| crystal | space group | system | functional | volume [Å³ per atom] | experiment |
|---|---|---|---|---|---|
| berndtite (SnS2) | P-3m1 | -1.6% (10-10) biaxial strain | CHGNet 0.3.0+D3(BJ) (machine-learned potential) | 22.1 | - |
| scheelite-type VYO4 | I41/a | -2% uniaxial strain parallel to [001] | DFT-LDA | 11.2 | unstrained VYO4 (I41/amd): volume = 13.28 Å³/atom (diffraction) |
| ScGe2TaO6 | Amm2 | - | PET-OMAD-S (machine-learned potential) | 13.2 | - |
| AlAg | P4mm | - | DFT (PBEsol) | 16.2 | AlAg (R-3m): volume = 17.18 Å³/atom (diffraction) |
| K2NaLiSSe | Pmm2 | - | vdW-DF-C09 | 24.9 | - |
| Hf4SeS | Amm2 | - | SevenNet-l3i5 (machine-learned potential) | 20.3 | - |
| V4WNb | F-43m | - | r2SCAN meta-GGA | 14.6 | - |
| ZnTe | - | +0.5% uniaxial strain parallel to [111] | LDA+SOC | 27.2 | unstrained ZnTe (F-43m): volume = 28.08 Å³/atom (diffraction) |